DFT results

According to MACE-MPA-0 (machine-learned potential), AgCo8Pd (space group C2/m, #12) has an average volume per atom of 12 Å³ per atom.
Experimentally, unstrained C3Lu2N6 (R32) has a volume of 15.16 Å³/atom (293 K, diffraction). According to PBEsol, C3Lu2N6 (space group R32, #155) (+0.75% equibiaxial strain in (10-10)) has an average volume per atom of 15 Å³ per atom.
According to PET-OMat-S (machine-learned potential), MgCu2GeSe4 (space group I-42m) (+1.5% uniaxial strain along [001]) has an average volume per atom of 23 Å³ per atom.
According to PET-MAD-S 1.6 (machine-learned potential), AgAl4Cu (space group R-3m, #166) has an average volume per atom of 17 Å³ per atom.